Q: What does DFT-LDA give for Rb3P (space group No. 194)?
A: The V/N is 37 Å³/atom.

Task: estimate the PET-OMAD-S (machine-learned potential) result for TlPbTeI (space group No. 160).
Answer: bulk modulus B 27 GPa

Task: estimate the HSE06 hybrid DFT result for ordered Sc0.5In0.25Ga0.25N (space group No. 160) (uniaxial [0001] strain of +1.6%).
Answer: computed energy band gap 2.0 eV

Q: What does DFT-LDA give for Li3N (space group No. 221) (uniaxial [001] strain of -1.5%)?
A: The strain energy is 1.260 meV/atom and the uniaxial stress (tension positive) is -1.929 GPa.

Task: estimate the DFT-LDA result for Sc3Zr (space group Pmm2).
Answer: mean density of states in a window of roughly ±0.2 eV centred on EF 1.780 states/eV per atom and average Fermi velocity 1.750 10⁵ m/s

Q: What does r2SCAN meta-GGA give for Zr3In (space group Pm-3n)?
A: The V/N is 22 Å³/atom.
In the lab, Zr3In (Pm-3m) shows a volume of 22.18 Å³/atom (diffraction).

Q: What does MS-PBEl give for BaCu4Sb2 (space group No. 65)?
A: The mean density of states in a window of roughly ±0.2 eV centred on EF is 0.369 states/eV per atom.

Q: What does r2SCAN meta-GGA give for Y2Ge2O7 (space group P21/m)?
A: The highest phonon frequency at q = 0 for the cell used in the calculation is 888.3 cm⁻¹.

Task: estimate the HSE06 hybrid DFT result for CdZrF6 (space group No. 225) (under 16 GPa pressure).
Answer: computed energy band gap 8.0 eV

Q: What does PET-OMAD-S (machine-learned potential) give for C (space group Fd-3m) (+1.2% biaxial strain in the (110) plane)?
A: The lattice thermal conductivity at 300 K, averaged over x, y and z is 1805 W/m-K and the average κL at 300 K (isotopically pure) is 2429 W/m-K.
Experiment gives unstrained C (diamond, Fd-3m) a thermal conductivity of 2000 W/(m K) (293 K).

Task: estimate the PET-OMat-S (machine-learned potential) result for ordered In0.8Ga0.2As0.2Sb0.8 (space group No. 44).
Answer: lowest zone-center optical phonon frequency (negative if imaginary) 32.59 cm⁻¹, lattice thermal conductivity at 300 K, averaged over x, y and z 7.796 W/m-K and average κL at 300 K (isotopically pure) 7.827 W/m-K

Task: estimate the MACE-MPA-0 (machine-learned potential) result for Sc3Au2Zn (space group P4/mmm).
Answer: ΔEf -0.7 eV atom⁻¹

Q: What does r2SCAN meta-GGA give for ordered Ta0.5Nb1.5BC (space group No. 8)?
A: The mean interatomic distance between boron and its 2 nearest neighbouring atoms is 1.844 angstrom and the mean interatomic distance between carbon and its 2 nearest neighbouring atoms is 1.844 angstrom.

Task: estimate the r2SCAN meta-GGA result for ordered Ba0.75Ca0.25 (space group No. 123) (keeping the Ba3Sr lattice).
Answer: average Fermi velocity 1.919 10⁵ m/s, direction-averaged ωp 1.811 eV, intraband plasma frequency ωp (E ∥ ab) 1.829 eV, bare c-axis plasma frequency ωp,c 1.774 eV, orientationally averaged ρλ figure of merit 36.35 10⁻¹⁶ Ω m² and ρλ perpendicular to the c-axis 34.83 10⁻¹⁶ Ω m²

Task: estimate the DFT (PBEsol) result for Hf2Mo (space group No. 164).
Answer: ρ 13.29 g cm⁻³, mean distance to the closest neighbouring atom 2.846 angstrom, unit-cell parameter a 4.696 angstrom, c-axis length 5.927 angstrom and average distance from the Hf site to its 8 nearest neighbors 2.921 angstrom

Task: estimate the HSEsol+SOC result for Ti3Pt (space group No. 223) (+2% (111) biaxial strain).
Answer: computed energy band gap 0.0 eV
Experiment gives unstrained Ti3Pt (A15, Pm-3n) a band gap of 0 eV (a metal, no gap).

Q: What does LAK give for ordered Cs2AuSb0.5P0.5 (space group No. 38)?
A: The directionally averaged hole effective mass (harmonic mean) is 1.058 m_0.

Task: estimate the DFT (PBEsol) result for LaNiGa3 (space group No. 107).
Answer: mean density of states in a window of roughly ±0.2 eV centred on EF 0.496 states/eV per atom

Task: estimate the DFT (PBEsol) result for ordered RbKAgAs0.5P0.5 (space group No. 6).
Answer: V/N 30 Å³/atom

Q: What does DFT (PBEsol) give for ScBiO3 (space group No. 9) (ε_biax = +3% in the (001) plane, all other strains zero) (remark: without LO-TO splitting)?
A: The highest optical phonon frequency at Γ is 616 cm⁻¹.

Q: What does HSE06 hybrid DFT give for TaVC2 (space group No. 123)?
A: The V/N is 10 Å³/atom.

Q: What does HSE06 hybrid DFT give for MgPt6Pd (space group Fm-3m)?
A: The polycrystalline longitudinal sound velocity is 4.220 km s⁻¹, the S-wave velocity of the polycrystalline material is 1.943 km s⁻¹ and the elastic Debye temperature θD is 264.0 K.

Task: estimate the HSE06 hybrid DFT result for NiO2F2 (space group No. 2) (uniaxial [010] strain of -1.2%).
Answer: computed energy band gap 2.2 eV

Task: estimate the HSE06 hybrid DFT result for Y2NBi (space group No. 129) (-2% (110) biaxial strain).
Answer: V/N 22 Å³/atom

Task: estimate the HSE06 hybrid DFT result for CaMgSn (space group P4/nmm) (remark: doubtful: the gap is so narrow that the bands may be crossed or inverted).
Answer: computed energy band gap 0.1 eV

Q: What does HISS give for GaAl3N2Sb2 (space group Cmm2)?
A: The lowest zone-center optical phonon frequency (negative if imaginary) is -96.45 cm⁻¹.

Task: estimate the r2SCAN meta-GGA result for ordered In3AsSe1.5S0.5 (space group No. 5).
Answer: computed energy band gap 0.0 eV

Q: What does AK13 give for Al5C3N (space group No. 186) (ε_biax = +2% in the (0001) plane, all other strains zero)?
A: The one-third of the trace of the high-frequency dielectric tensor is 6.467 and the polarization-averaged long-wavelength refractive index is 2.543.

Q: What does HSE06 hybrid DFT give for Ca2MgH6 (space group No. 164)?
A: The ΔEf is -0.4 eV atom⁻¹.

Q: What does DFT-LDA give for ordered PbS0.8Se0.2 (space group No. 12)?
A: The lowest zone-center optical phonon frequency (negative if imaginary) is 42.51 cm⁻¹.

Task: estimate the WC result for Ba2ZnO2BrCl (space group Cm) (remark: doubtful: it includes the strain energy of another functional's geometry).
Answer: ΔE_mix vs. C2/m Ba2ZnO2Cl2 and C2/m Ba2ZnO2Br2 3.837 meV/atom

Task: estimate the MS0 result for Sc4FeRu3 (space group No. 229).
Answer: net spin moment 0.4 Bohr magnetons per atom